DFT results

With r2SCAN meta-GGA, we obtain for zinc-blende indium monophosphide [#216] (at 3 GPa) an atomic volume of 24.7 Å3/atom. In experiments on InP (F-43m) at ambient pressure, the volume is 25.41 Å³/atom (diffraction).
Calculations on Ge3Sn [P-4m2] with DFT (PBEsol) yield an atomic volume of 25.6 Å3/atom.
Calculations on CsCl-type SrCd with DFT-LDA yield an atomic volume of 29.8 Å3/atom. As measured, it has a volume of 32.07 Å³/atom (diffraction).
With DFT-LDA, we obtain for trigonal GaAl2P2Sb [#156] an atomic volume of 22.4 Å3/atom.
With r2SCAN meta-GGA, we obtain for cubic ordered Ta0.5Nb0.5Mo [#225] an atomic volume of 16.7 Å3/atom.
With r2SCAN meta-GGA, we obtain for cubic CoAuAl2 [#225] an atomic volume of 13.6 Å3/atom.
Calculations on Zn3CdO4 [Pm-3m] with DFT (PBE) yield an atomic volume of 11.2 Å3/atom.
Calculations on GaBNAs [P-6m2] (+0.5% biaxial strain in the (0001) plane) with DFT-LDA yield an atomic volume of 15.5 Å3/atom.
Calculations on rosiaite (lead metaantimonate) with vdW-DF-cx yield an atomic volume of 15.2 Å3/atom. As measured, PbSb2O6 (P-31m) has a volume of 14.49 Å³/atom (diffraction).
Calculations on trigonal CaBe2P2 [#164] with r²SCAN+D3(BJ) yield an atomic volume of 15.8 Å3/atom.
With r²SCAN+rVV10, we obtain for 2H-stannic sulfide [#164] (+1.5% biaxial strain in the (0001) plane) an atomic volume of 23.4 Å3/atom.
Calculations on body-centered cubic columbium (at 8 GPa) with DFT-LDA yield an atomic volume of 16.5 Å3/atom. As measured, Nb (Im-3m) at ambient pressure has a volume of 18.56 Å³/atom (diffraction).